Computed values

Formula, Symmetry, System, Theory, Calculated smallest direct gap [eV], experiment
S2Se4Sn3, C2/m, "sheet, 1L", PBE+D3(BJ), 0.786, -
MgSnO2, P21/m, "(010) surface, 7.0 Å film", HSE06+D3(BJ), 2.716, -
BiSbTe3, C2/m, "sheet, 1L", LDA, 1.022, -
MgO4Pb3, I4mm, "sheet, 1L", HSE06@PBE, 3.841, -
Hg2Te3Zn, -, "(010) film, ~13 Å slab cut parallel to {110} of the cubic parent structure, with Se occupying the outermost Te sites", HSE06@PBE, 1.129, -
OZn, F-43m, "(110) surface plane, 6.4 Å thick layer", HSE06@PBE, 2.999, "bulk OZn (zinc blende, F-43m): band gap = 3.27 eV"
IrSbTe, Pca21, "(010) surface, 12.8 Å film", HSE06@PBE, 1.067, -
Al3BiAsSb, P3m1, "(11-20) surface, 8.6 Å film", HSE06, 1.667, -
InGaSeTe, Cm, "sheet, 3 layers", HSE06@PBE, 1.238, -
HgSe4TeZn4, Imm2, "(100) surface plane, 8.4 Å thick layer", PBE, 1.131, -
C2SiZr, R3m, "(11-20) surface plane, 6.6 Å thick layer", r2SCAN, 1.088, -
monoclinic AlNbO4, C2/m, -, HSE06@PBE, 5.821, -
MoS3TeW, Pm, -, PBE0@PBE, 2.622, -
WZ InP, -, "(11-20) surface plane, 8.4 Å thick layer", HSE06@PBE, 2.124, "InP (P63mc): band gap = 1.42 eV (nanostructure, 300 K, photoluminescence)"
Cd5HgS6, Cm, "(010) surface plane, 18.9 Å thick layer", PBE0@PBE, 2.638, -
Al5As4P, Imm2, "(100) surface plane, 4.0 Å thick layer", r2SCAN, 2.358, -
Mg3ZnO4, P4/mmm, "(110) surface, 6.4 Å film", HSE06, 4.420, -
AsIr2S2Sb, P2_1, "(001) surface plane, 5.9 Å thick layer", PBE0@PBE, 1.635, -
AlLiS2, R3m, "(11-20) surface plane, 11.3 Å thick layer", PBEsol, 2.344, -
N-phase NaNbO3, -, "(11-20) surface plane, 8.2 Å thick layer", BLYP, 2.919, "bulk NaNbO3 (Pbcm): smallest direct gap = 4.45 eV (295 K, spectroscopic ellipsometry)"
CdO2Pd, Pmna, "(110) surface plane, 5.3 Å thick layer", HSEsol, 2.230, -
GaInN2, Pmc2_1, "(010) surface plane, 17.7 Å thick layer", HSE06@PBE, 1.275, "In0.5Ga0.5N (alloy, wurtzite, P63mc): band gap = 1.75 eV (film, 295 K, optical absorption)"
PbCdSSe, R3m, "(11-20) surface, 6.2 Å film", HSE06@PBE, 2.808, -
SnGeSSe, P21/m, "sheet, 2 layers", LDA, 0.961, -